DFT results

Calculations on L12 CoNi3 (space group Pm-3m) with r2SCAN meta-GGA yield a G of 92 GPa and a Young's modulus of 241 GPa.

Calculations on trigonal SrMg2N2 (space group P-3m1) with r²SCAN+rVV10 yield a G of 79 GPa and a Young's modulus of 189 GPa.

Calculations on orthorhombic Ba2InSbS5 (space group Pnma) with r²SCAN+rVV10 yield a G of 18 GPa and a Young's modulus of 45.8 GPa.

Calculations on tetragonal Cu2FeI4 (space group I-42m) with r²SCAN+U yield a G of 11 GPa and a Young's modulus of 28 GPa.

Calculations on monoclinic Y(OH)2Cl (space group P2_1/m) with r²SCAN+rVV10 yield a G of 29 GPa and a Young's modulus of 75 GPa.

With r²SCAN+rVV10, we obtain for tetragonal HgBeTe2 (space group I-42d) a G of 25 GPa and a Young's modulus of 64 GPa.

With r2SCAN meta-GGA, we obtain for cubic Fe2IrSi (space group F-43m) a G of 71 GPa and a Young's modulus of 193 GPa.

With r²SCAN+rVV10, we obtain for cubic GeTe a G of 47.7 GPa and a Young's modulus of 111 GPa. Measurements on GeTe (R3m) find a shear modulus of 23.4 GPa (ultrasonic pulse-echo time of flight) and a Young's modulus of 50.9 GPa (resonant ultrasound spectroscopy at room temperature).

Calculations on cubic In8BiAs7 (space group F-43m) with r²SCAN+rVV10 yield a G of 26 GPa and a Young's modulus of 68 GPa.

Calculations on tetragonal AgGaGeS4 (space group I-4) (spin polarization neglected) with r2SCAN meta-GGA yield a G of 18.8 GPa and a Young's modulus of 48.8 GPa.

With r2SCAN meta-GGA, we obtain for rhombohedral RbYO2 (space group R-3m) a G of 52 GPa and a Young's modulus of 130 GPa.

Calculations on triclinic MgSb2(PO4)2(OH)2 (space group P1) with r2SCAN meta-GGA yield a G of 17 GPa and a Young's modulus of 43 GPa.